Simulation summary

Pb2Zn2SeSTe2 (Pm)
functional: GGA-PBEsol
mean electron mass: 0.17 m_e

titanium gold chloride TiAuCl6 (P-1), in the ZrAuCl6 lattice
functional: HSE06+D3(BJ)
largest spin moment on one atom: 0.450 μB

LiHF2 (R-3m)
functional: DD-RSH-CAM
theoretical smallest direct gap: 15.49 eV

NbRh (Pm-3m)
functional: optPBE-vdW
energy of formation: -0.20 eV/atom

Ta-Nb-Cr-Ru compound TaNbCrRu (P4mm)
functional: MACE-MPA-0 (machine-learned potential)
volume: 15.4 Å³/atom

indium scandium aluminum nitride InScAl3N5 (R3m)
functional: GGA-PBEsol
energy of formation: -1.11 eV/atom

AlB2-type titanium diboride (P6/mmm)
functional: MS1
volume: 8.5 Å³/atom
experimental value: volume 8.55 Å³/atom (diffraction)

Mg4PtAu3Ga2 (C2)
functional: GGA-PBEsol
bulk modulus: 92 GPa

YZnSbS (R-3m)
functional: r2SCAN+D3(BJ)
volume: 24.1 Å³/atom

calcium beryllium nitride Ca2BeN2 (I4/mmm)
functional: AFQMC
cohesive energy: 4.437 eV/atom

copper gallium aluminum selenide Cu2GaAlSe4 (I-42m)
functional: GGA-PBEsol
bulk modulus: 73 GPa

Al2BAs3 (P3m1), P = 1.5 GPa
functional: r²SCAN
remark: without LO-TO splitting
top optical phonon: 644 cm-1

MgCd2Zn3O6 (P3m1)
functional: GGA-PBEsol
energy of formation: -1.48 eV/atom

cesium bisulfide (CsHS) (P2_1/m)
functional: r²SCAN
volume: 31.1 Å³/atom

nickel copper telluride NiCuTe (F-43m), biaxially strained by -3% in the (001) plane, cell otherwise fixed
functional: GGA-PBEsol
remark: without LO-TO splitting
top optical phonon: 260 cm-1

MgSc2GeN4 (I-42m)
functional: PET-OMat-S+D3(BJ) (machine-learned potential)
lowest optical phonon at the zone centre (negative if imaginary): 222.7 cm⁻¹

YZrSb2 (R-3m)
functional: r²SCAN
remark: without LO-TO splitting
top optical phonon: 196 cm-1

MgZnSi (F-43m), on the lattice of MgZnGa
functional: HSE
density of states within about 0.2 eV of the Fermi level: 0.149 states/eV per atom

Mg-Y-Cu-Ni compound Mg3Y6Cu2Ni (Cmmm)
functional: AM05
theoretical band gap: 0.00 eV

Cs3SO4F (P-43m)
functional: HSE
lowest optical phonon at the zone centre (negative if imaginary): 12.88 cm⁻¹

Ag-Zn-Cu-Al compound Ag4ZnCuAl2 (Cmmm), in the Pd4ZnCuAl2 lattice
functional: GGA-PBEsol
mean distance to the nearest neighbour: 2.625 Å
mean distance from the Ag site to its 12 nearest neighbours: 2.694 Å

Rb2PdF2Cl2 (Pmm2)
functional: AM05
remark: doubtful
hole mass (harmonic mean over directions): 2.333 m_e

Li3TaS3Te (R3m)
functional: GGA-PBEsol
volume: 28.7 Å³/atom

tantalum silicide TaSi (Pnma), -0.5% strain applied along the [001] axis
functional: HSEsol+SOC
density of states within about 0.2 eV of the Fermi level: 0.405 states/eV per atom
energy relative to the unstrained cell: 0.452 meV/atom
uniaxial stress, positive in tension: -1.884 GPa

Mn-Ga compound MnGa (Pm-3m)
functional: r2SCAN+SOC
theoretical band gap: 0.00 eV

chalcopyrite magnesium germanium diphosphide, (100) in-plane biaxial strain of -2%
functional: GGA-PBEsol
energy relative to the unstrained cell: 5.350 meV/atom
mean in-plane stress, positive in tension: -1.993 GPa

wurtzite-derived Zn2PN3, +2% strain applied along the [100] axis
functional: GGA-PBEsol
theoretical smallest direct gap: 3.367 eV

osmium selenide Os2Se5 (C2/m)
functional: r²SCAN
volume: 23.7 Å³/atom

scandium indium aluminum nitride Sc2InAlN4 (P3m1), in the Sc2GaAlN4 lattice
functional: r²SCAN
remark: without LO-TO splitting
top optical phonon: 818 cm-1

InSbTe2 (Cm)
functional: r²SCAN
highest zone-centre vibration of the computed cell: 148.8 cm⁻¹

CdSiF6 (R-3)
functional: r²SCAN
lowest optical phonon at the zone centre (negative if imaginary): 122.7 cm⁻¹
mean electronic relative permittivity: 2.113
long-wavelength refractive index (mean over directions): 1.454
birefringence (extraordinary less ordinary index): 0.008

Al2Ga2PAs3 (Pmm2)
functional: r²SCAN
volume: 22.2 Å³/atom